Computed values

pyrite-type zinc diselenide
functional: DFT (PBE)
computed direct band gap: 0.94 eV

Ba2Co4O7 [Imm2]
functional: r2SCAN+U
computed direct band gap: 1.32 eV

ordered DyOI0.5Br0.5 [P4mm]
functional: HSE06 hybrid DFT
remark: 4f levels left out
computed direct band gap: 4.71 eV

KHB2O4 [P1]
functional: HSE06 hybrid DFT
computed direct band gap: 6.43 eV
ρ_calc: 2.07 g/cc
energy relative to the most stable decomposition products: 70 meV per atom

Mn2SnSeS3 [Amm2]
functional: HSE06 hybrid DFT
computed direct band gap: 1.61 eV
ρ_calc: 4.55 g/cc

NaTlS2 [I-42d]
functional: DFT (PBEsol)
computed direct band gap: 1.11 eV

AgSiBTe4 [I-4]
functional: r2SCAN meta-GGA
computed direct band gap: 1.81 eV

Ce2CdN2Se2 [P42/nmc]
functional: HSE06 hybrid DFT
computed direct band gap: 1.92 eV

beryllium telluride [F-43m]
functional: HSE06 hybrid DFT
computed direct band gap: 4.49 eV
experimental value: smallest direct gap 4.1 eV (298 K)

Na2NiPdF6 [Pc]
functional: r2SCAN+U
computed direct band gap: 2.16 eV

LiTaSiO5 [Cc]
functional: HSE06 hybrid DFT
computed direct band gap: 5.59 eV

CrPS4 [C2/m]
functional: HSE06 hybrid DFT
computed direct band gap: 2.21 eV
experimental value: optical gap 1.4 eV (optical absorption edge)